According to DFT-r2SCAN, MgCoPb (space group P4/nmm) has a lowest zone-centre optic mode frequency (negative when imaginary) of 74.00 cm⁻¹.

At the DFT-PBEsol level, rhombohedral V2AlC (space group R-3m, #166) shows a heat of formation of -0.46 eV/atom. Experiment gives V2AlC (P63/mmc) a formation enthalpy of -188.3 kJ/mol (298 K, from measured equilibrium temperature).